DFT results

We ran DFT (LDA) on GeSSe (P3m1, No. 156) (remark: without LO-TO splitting) and found that its ω_max(Γ) is 353 cm⁻¹.

We ran PET-OMat-S (machine-learned potential) on K2LiBiCl6 (P4/mmm, No. 123) (remark: without LO-TO splitting) and found that its ω_max(Γ) is 245 cm⁻¹.

We ran DFT-PBEsol on tantalum monoarsenide (TaAs) (I41md, No. 109) (remark: without LO-TO splitting) and found that its ω_max(Γ) is 258 cm⁻¹. In experiments on it, the highest zone-centre phonon is 260.9 cm⁻¹ (non-centrosymmetric body-centred tetragonal, single crystal, 300 K, polarized Raman scattering).

When Ge3N4 (I-43d) is calculated with DFT-PBEsol (remark: without LO-TO splitting), the ω_max(Γ) is 836 cm⁻¹. In experiments on Ge3N4 (Fd-3m), the highest zone-centre phonon is 856 cm⁻¹ (powder, Raman spectroscopy).

We ran SevenNet-0+D3(BJ) (machine-learned potential) on InGaSeTe (R3m, No. 160) (-3% biaxial strain in the (0001) plane) (remark: without LO-TO splitting) and found that its ω_max(Γ) is 257 cm⁻¹.

When Sc2AlN3 (P-3m1, No. 164) (+1.6% uniaxial strain along [0001], other dimensions held) is calculated with CHGNet 0.3.0+D3(BJ) (machine-learned potential) (remark: without LO-TO splitting), the ω_max(Γ) is 652 cm⁻¹.

We ran DFT-PBEsol on fluorite-type CoSi2 (Fm-3m) (-0.8% biaxial strain in the (001) plane) (remark: without LO-TO splitting) and found that its ω_max(Γ) is 351 cm⁻¹.

We ran MACE-MPA-0 (machine-learned potential) on ytterbium orthoniobate (YbNbO4) (Cmmm, No. 65) (remark: without LO-TO splitting) and found that its ω_max(Γ) is 659 cm⁻¹.

We ran vdW-DF-cx on AgC12 (P6/mmm) (remark: doubtful: it relaxed to a cell whose proportions differ from the given one's by over 8%; without LO-TO splitting) and found that its ω_max(Γ) is 1585 cm⁻¹.

We ran DFT (LDA) on rock-salt magnesium monosulfide (+2% biaxial strain in the (001) plane, other dimensions held) (remark: without LO-TO splitting) and found that its ω_max(Γ) is 259 cm⁻¹. In the lab, unstrained MgS (Fm-3m) shows a highest zone-centre phonon of 240 cm⁻¹ (infrared spectroscopy).

We ran DFT-PBEsol on rock-salt LaS (Fm-3m) (remark: without LO-TO splitting) and found that its ω_max(Γ) is 268 cm⁻¹.

We ran DFT-r2SCAN on tetragonal perovskite barium metatitanate (-1% biaxial strain in the (100) plane) (remark: without LO-TO splitting) and found that its ω_max(Γ) is 542 cm⁻¹. As measured, unstrained BaTiO3 (tetragonal perovskite, P4mm) has a highest zone-centre phonon of 520 cm⁻¹ (powder, 300 K, Raman spectroscopy).